monoclinic LaTaO4 (P2/c) by DFT (PBE) (remark: doubtful) => hole conductivity effective mass (directional harmonic mean) 1.892 m₀
Co2NiCu2Al5 (P4mm), -0.75% biaxial strain in the (001) plane by DFT (PBEsol) => density of states N(E) averaged over approximately E_F ± 0.2 eV 0.380 states/eV per atom, near-E_F spin polarization 11.95 %, maximum local spin moment 0.383 μ_B, energy relative to the unstrained structure 1.029 meV/atom, average of the two in-plane principal stresses (tension taken as positive) -1.642 GPa
rhombohedral Cd2PI (R3m), +0.75% biaxial strain parallel to (0001) by DFT (PBEsol) (remark: doubtful: the gap is so narrow that the bands may be crossed or inverted) => calculated minimum direct band gap 0.051 eV
Bi3SbSe6, isolated sheet by DFT-LDA => nearest-neighbor distance averaged over all atoms 2.822 Å, out-of-plane distance between the outermost atoms 6.923 Å, unit-cell parameter a 4.042 Å, cell parameter along the b axis 7.012 Å, mean first-shell distance ⟨R⟩ for the Se site 2.907 Å
zinc-blende AlAs, uniaxial strain ε = -0.75% along [111] by WC => hole conductivity effective mass (directional harmonic mean) 0.231 m₀
InBr3, isolated sheet by rSCAN (remark: doubtful) => hole conductivity effective mass (directional harmonic mean) 1.024 m₀
orthorhombic Ge3SO6 (Cmcm), P = 1 GPa by DFT-LDA => calculated minimum direct band gap 2.697 eV
tetragonal Zr4H5 (P-42m) by PET-OMat-S (machine-learned potential) (remark: without LO-TO splitting) => highest phonon wavenumber at q = 0 (without LO–TO splitting) 1264 cm⁻¹
HfZr2Nb2N5 (I4mm), at 5 GPa by DFT (PBEsol) => relative volume change -1.625 %
rutile NiF2 (P4_2/mnm) by DFT (PBEsol) => maximum local spin moment 1.613 μ_B; vs expt.: ordered moment 1.96 μB (rutile with small orthorhombic distortion below TN, single crystal, for Ni, 10 K, high-energy nonresonant magnetic x-ray diffraction)
monoclinic ordered W0.5Mo0.5Te2 (Pm) by r²SCAN+rVV10 => density of states N(E) averaged over approximately E_F ± 0.4 eV 0.292 states/eV per atom
trigonal InAl2Sb3 (P3m1) by DFT (PBEsol) => minimum optical phonon frequency ω_min at the Γ point (imaginary modes negative) 36.04 cm⁻¹
TaZr2W4Al (P4/mmm), on the lattice of TaNb2W4Al by DFT (PBE) => density of states N(E) averaged over approximately E_F ± 0.2 eV 1.016 states/eV per atom
tetragonal MnFe2Ni9 (P4/mmm), +0.5% biaxial strain parallel to (001) by DFT (PBEsol) => unit-cell parameter a 3.513 Å, cell length c 10.43 Å, calculated density 8.966 g cm⁻³, nearest-neighbor distance averaged over all atoms 2.458 Å, shortest Mn–neighbor distance in the first coordination shell 2.484 Å, longest center-to-vertex distance in the Mn coordination polyhedron 2.495 Å
monoclinic InGa4AlN6 (Cm) by DFT (PBEsol) => hole conductivity effective mass (directional harmonic mean) 0.420 m₀
2H-Si0.5Ge0.5 by DFT (PBEsol) => V/N 21.2 Å³ per atom